GGA-PBEsol run on V2Pt6B in Fm-3m finished: E_form = -0.30 eV/atom
EAM (force field) run on TaCoNi2 in No. 123 finished: V/N = 12.0 Å^3/atom
rev-vdW-DF2 run on SnPt2SSe5 in No. 156, (0001)-plane biaxial strain: -3.6% finished: calculated minimum direct band gap = 0.826 eV
PET-OMat-S (machine-learned potential) run on CdZn4SSe4 in No. 119 finished: K0 = 55 GPa
MS-PBEl run on triclinic CuWO4, (001)-plane biaxial strain: +2.4% finished: DOS near EF (about ±0.4 eV) = 0.352 states/eV per atom
GGA-PBEsol run on Ba2YZrO6 in No. 12, +2.25% biaxial (010) strain at constant perpendicular cell length finished: calculated VBM–CBM gap = 0.00 eV
r2SCAN meta-GGA run on Ba2Li6In in No. 164, uniaxial [0001] strain of +1.5% finished: lattice parameter along the a axis = 6.428 Å, c-axis lattice parameter = 7.424 Å, mass per unit volume = 2.695 g cm⁻³, longest Li bond length in the first coordination shell = 3.949 Å
r2SCAN meta-GGA run on Li2C2N2SeS in No. 6 finished: directionally averaged hole effective mass (harmonic mean) = 1.323 m₀
mBJ run on Be2Mg5S4Se3 in No. 160 finished: effective mass of electrons = 0.33 m₀
AM05 run on NaLiHgTe2 in No. 119 finished: softest optical mode frequency at q = 0 (negative if unstable) = 49.47 cm^-1
MN15-L run on Li4CdN2 in No. 12, (0001)-plane biaxial strain: +2.4% finished: calculated minimum direct band gap = 1.859 eV
SCAN run on CoCu3Al6 in No. 156 (remark: doubtful: it includes the strain energy of another functional's geometry) finished: E_form = -0.39 eV/atom
PET-OMAD-S (machine-learned potential) run on ordered ScSe0.2S0.8 in No. 71, uniaxial [100] strain of -1% finished: V/N = 17.5 Å^3/atom
r2SCAN meta-GGA run on TaW2 in No. 194 finished: K0 = 268 GPa
DFT-LDA run on Cu2CaSiTe4 in No. 121 finished: E_form = -0.26 eV/atom
PET-OMat-S (machine-learned potential) run on TaTiWMo5 in No. 107 finished: softest optical mode frequency at q = 0 (negative if unstable) = 118.2 cm^-1
r2SCAN+SOC run on TlCdCrBr6 in No. 149 finished: largest single-site spin moment (m_max) = 3.016 μ_B, highest atom-resolved orbital moment mL in absolute value = 0.012 μ_B
DFT-LDA run on Heusler TiCo2Sn, (110)-plane biaxial strain: +1.5% finished: magnetization M = 0.37 μB/atom; vs observed: unstrained TiCo2Sn (Fm-3m): saturation moment per atom = 0.49 μB
r2SCAN meta-GGA run on MgIn2SiN4 in No. 121 finished: V/N = 12.9 Å^3/atom
EAM (force field) run on Pt2Au3 in R-3m finished: V/N = 17.4 Å^3/atom
HSE06 hybrid DFT run on Co2B3 in No. 194 (remark: without LO-TO splitting) finished: highest optical phonon frequency at Γ = 734 cm^-1
GGA-PBEsol run on ZrNb2Ti3Ge2Si in No. 38 finished: V/N = 16.4 Å^3/atom
r2SCAN meta-GGA run on YZrSbO6 in No. 163 finished: effective mass of electrons = 0.69 m₀
GGA-PBEsol run on Al4N3P in Cm finished: k (193 nm) = 1.916
PBEsol+D3(BJ) run on GaAl5SbAs5 in No. 25, +1.5% [100]/[010] shear strain finished: directionally averaged hole effective mass (harmonic mean) = 0.223 m₀
TM run on URh2Si2 in Fmmm finished: magnetization M = 0.00 μB/atom
r2SCAN meta-GGA run on CaZrNb2O8 in I-4m2 finished: E_form = -3.17 eV/atom
r2SCAN+rVV10 run on Hf2ReS3Se3 in No. 8 finished: E_form = -1.14 eV/atom
DFT-LDA run on VMoN2 in Pmma finished: DOS near EF (about ±0.2 eV) = 0.497 states/eV per atom
GGA-PBEsol run on Co3NiAl2 in Cm, -0.8% biaxial strain in the (100) plane finished: magnetization M = 0.40 μB/atom
SevenNet-l3i5+D3(BJ) (machine-learned potential) run on NaBiSn2O6 in No. 123 finished: C44 = 58.44 GPa, Poisson's ratio from the Hill-averaged bulk and shear moduli = 0.297, aggregate compressional wave velocity VP = 5.927 km s⁻¹, speed of sound (shear waves, polycrystal) = 3.184 km s⁻¹, Debye temperature (elastic) = 447.1 K
PET-OMat-S (machine-learned potential) run on Co3Cu3Sn2 in No. 38 finished: V/N = 13.5 Å^3/atom